DFT results

According to Tersoff (force field), GeSi₁₁ (P4̄m2) ((001) biaxial strain, ε = +3.6%) has an average volume per atom of 21 A^3/atom. According to PBE, cubic Cs₃Sb (Fm3̄m) (uniaxial [110] strain of -3%) has an average volume per atom of 50 A^3/atom. At the LDA level, Ge2BiSbTe5 (R3m) shows an average volume per atom of 30 A^3/atom. According to PET-OMAD-S (machine-learned potential), InGa2B2P5 (I-4m2) (-1% biaxial strain in the (001) plane) has an average volume per atom of 17 A^3/atom. At the PET-OMat-S (machine-learned potential) level, Ge₅Si (P3m1) (pressurized to 1 GPa) shows an average volume per atom of 23 A^3/atom. At the PBEsol level, GaAlNAs (P3m1) (uniaxial [11̄00] strain of +1.5%) shows an average volume per atom of 17 A^3/atom. According to MACE-MPA-0 (machine-learned potential), InGaAl₂O₆ (Cm) ((010) biaxial strain, ε = +0.75%) has an average volume per atom of 11 A^3/atom. At the MACE-MPA-0 (machine-learned potential) level, NaAgClBr (R3m) (+2% biaxial strain in the (0001) plane) shows an average volume per atom of 25 A^3/atom. At the PBE level, HfSiO₄ (P4̄2₁m) shows an average volume per atom of 10 A^3/atom. In the lab, HfSiO4 (I41/amd) shows a volume of 10.73 Å³/atom (diffraction). According to PBEsol, TiCrN₂ (P3̄m1) ((0001) biaxial strain, ε = +0.5%) has an average volume per atom of 9 A^3/atom. At the r2SCAN level, PtAu (Pm3̄m) shows an average volume per atom of 16 A^3/atom. According to PBE+U, SVO₄F (Pnma) has an average volume per atom of 13 A^3/atom. At the PET-OMat-S+D3(BJ) (machine-learned potential) level, CaCH₂O₃Cl (C2/m) ((001) biaxial strain, ε = -0.5%) shows an average volume per atom of 12 A^3/atom. In the lab, unstrained CaCH2O3Cl (C2/m) shows a volume of 11.88 Å³/atom (diffraction). According to rigid-ion Morse (force field), h-MgO (pressurized to 12 GPa) has an average volume per atom of 10 A^3/atom. Measurements on MgO (Fm-3m) at ambient pressure find a volume of 9.34 Å³/atom (diffraction). According to PET-OMAD-S (machine-learned potential), orthorhombic Ca₂Si has an average volume per atom of 27 A^3/atom. At the PET-OMAD-S (machine-learned potential) level, W₃ReO₁₂ (Amm2) shows an average volume per atom of 14 A^3/atom.